First-principles data

r2SCAN+rVV10 run on Bi4Mg2Sr3 in C2/m, #12 finished: 46 component of the elastic stiffness tensor in Voigt notation = 4.6 GPa
r²SCAN run on Au3AlBi2 in Pm finished: unscreened Drude plasma frequency ħω_p = 6.43 eV, unscreened plasma energy (minimum over polarisation directions) = 5.20 eV, ħω of the lowest plasmon = 11.09 eV, LSPR quality factor −ε′/ε″ (λ = 633 nm) = 0.56, opaque-surface solar absorptance α_sol = 26 %, luminous transmittance of a 10 nm thick film = 13 %
r²SCAN run on GaLa4Sn3 in Pmm2, #25 finished: DOS at EF = 0.50 per eV per atom
r²SCAN run on Al3Pd4Zn in R-3m, #166 finished: Pd 4d PDOS at EF (states/eV/Pd atom) = 0.22, Zn 3d PDOS at EF (states/eV/Zn atom) = 0.009, Al 3p PDOS at EF (states/eV/Al atom) = 0.36
r²SCAN run on GaIn3Sr2Zn4 in P-4m2, #115 finished: first-neighbor distance r(Zn–In) = 2.67 Å, first-neighbor distance r(Zn–Ga) = 2.70 Å, first-neighbor distance r(Sr–Zn) = 3.45 Å
r²SCAN run on La2NPd in Cmcm, #63 finished: G-modulus = 35.3 GPa, modulus of elasticity in tension = 93.1 GPa, Poisson's ratio (μ) = 0.32, ρ_calc = 7.54 g/cm3, bulk modulus (K) = 84.8 GPa, universal elastic anisotropy index = 0.16
r²SCAN run on BeCe2Ir3 in R-3m, #166 finished: real part of the dielectric function at 633 nm = 2.8, imaginary part of the dielectric function at 633 nm = 31
r²SCAN run on Tm(SO4)(OH) in P21/c finished: V/N = 10.7 Å^3/atom [lab value: volume 10.72 Å³/atom (100 K, diffraction)]
r²SCAN run on CoHf2Sb in P21/m, #11 finished: product of resistivity and electron mean free path along the least favourable axis = 34.4 ×10⁻¹⁶ Ω m²
r²SCAN run on Al4Ga7Zn in P-1, #2 finished: bulk modulus B = 69 GPa
r2SCAN+rVV10 run on C10H5IO3 in P-1, #2 finished: me* at 10° from b = 4.7 m0, electron effective mass me* at 15° from the (001) normal = 9.9 m0, effective mass of conduction electrons along a direction inclined 14° to the reciprocal lattice vector a* = 32 m0
r2SCAN+rVV10 run on bismuth disulfide in C2/m, #12 finished: Bi 6s orbital occupancy per atom = 1.9, DOS-weighted average of E − E_VBM over occupied Bi 6s states = -10.27 eV, Bi 6p orbital occupancy per atom = 2.2, S 3p orbital occupancy per atom = 4.5, DOS-weighted average of E − E_VBM over occupied S 3p states = -2.87 eV